optB88-vdW//rev-vdW-DF2 predicts that Ti5O9 (P-1, no. 2) (remark: not checked against measurements; open d shells are described poorly without a U; a lower electronic state may exist) has an E_f of -3.27 eV atom⁻¹. In the lab, it shows a formation enthalpy of -4319.5 kJ/mol (298 K).
rev-vdW-DF2 gives fluorite-type CoSi2 (Fm-3m) an E_f of -0.44 eV atom⁻¹. Experiment gives CoSi2 (Fm-3m) a formation enthalpy of -24.6 kcal/mol, or -0.356 eV/atom (298 K).
r2SCAN+rVV10//rev-vdW-DF2 predicts that Ta5B6 (Cmmm, no. 65) (remark: not checked against measurements) has an E_f of -0.86 eV atom⁻¹.
rev-vdW-DF2 gives AlB2-type scandium diboride (remark: not checked against measurements) an E_f of -0.89 eV atom⁻¹. As measured, it has a formation enthalpy of -307 kJ/mol, or -1.06 eV/atom (298 K, solute-solvent drop calorimetry).
r2SCAN+rVV10//rev-vdW-DF2 predicts that B2 ruthenium aluminide (Pm-3m, no. 221) has an E_f of -0.70 eV atom⁻¹. In experiments on it, the formation enthalpy is -124 kJ/mol (give or take 0.017, by direct synthesis calorimetry).
PBEsol on rescaled r2SCAN geometries gives pentatitanium trisilicide (P63/mcm, no. 193) an E_f of -0.83 eV atom⁻¹. In experiments on Ti5Si3 (P63/mcm), the formation enthalpy is -579 kJ/mol, or -0.75 eV/atom (hexagonal).
optB88-vdW//rev-vdW-DF2 predicts that B1 niobium monocarbide (remark: not checked against measurements) has an E_f of -0.60 eV atom⁻¹. In the lab, it shows a formation enthalpy of -33.7 kcal/mol, or -0.731 eV/atom (B1, 298 K).
optB88-vdW//rev-vdW-DF2 predicts that Ta5P3 (Pnma, no. 62) (remark: not checked against measurements) has an E_f (from solid Ta and black phosphorus) of -0.72 eV atom⁻¹.